Calculations on monoclinic LiBiHf$_{2}$O$_{6}$ (#12) ((001)-plane biaxial strain: -1.6%) with DFT-PBE yield an electron effective mass of 1.54 m₀. With DFT-PBEsol, we obtain for trigonal Ca$_{2}$GeO$_{4}$ (#164) an average volume per atom of 13.7 Å3/atom. When Ca2GeO4 (Pnma) is measured, the volume is 14.46 Å³/atom (295 K, diffraction). With DFT-PBEsol, we obtain for orthorhombic ordered Hf$_{0.5}$Zr$_{0.5}$TaSi$_{2}$ (#25) an average volume per atom of 16.6 Å3/atom. Calculations on HfZrTiN3 (P3m1) (+1.6% uniaxial strain along [11-20]) with DFT-PBEsol yield an average volume per atom of 10.9 Å3/atom.